DFT results

Calculations on SrCaSe6 in P-4 (on the lattice of SrCaS6) with HISS+SOC yield a calculated direct gap Eg,dir of 2.394 eV.
With DFT-r2SCAN, we obtain for Cs2P2SO5 in Imm2 (+1% biaxial strain in the (001) plane) a calculated direct gap Eg,dir of 4.742 eV.
Calculations on ordered Rb2Sr2As0.5P0.5Bi in I4mm with evGW0@r²SCAN yield a calculated direct gap Eg,dir of 1.735 eV.
Measurements on unstrained ZnAl2Se4 (I-4) find a band gap of 3.52 eV (13 K, optical energy gap). With DFT-HSE06, we obtain for zinc aluminum selenide in I-42m (+1% biaxial strain in the (110) plane) a calculated direct gap Eg,dir of 2.935 eV, an energy relative to the unstrained structure of 1.535 meV/atom and a direction-averaged in-plane stress σip (positive for tension) of 0.999 GPa.
Calculations on titanium platinum silicide (TiPtSi) in F-43m (+1% biaxial strain in the (001) plane) with AM05 yield a calculated direct gap Eg,dir of 1.639 eV.
Calculations on CaZrO3 in R-3 with DFT (LDA) yield a calculated direct gap Eg,dir of 4.770 eV.
Calculations on Pb3Bi2S6 in R-3m (on the lattice of Pb3Bi2Se6) with DFT-HSE06 yield a calculated direct gap Eg,dir of 1.196 eV.
As measured, LuVO4 (I41/amd) has an optical gap of 3.76 eV (at an unstated temperature, by optical absorption, on a single crystal). With DFT-PBEsol, we obtain for scheelite-type LuVO4 in I41/a (+1.5% shear strain between [100] and [001]) a calculated direct gap Eg,dir of 2.545 eV.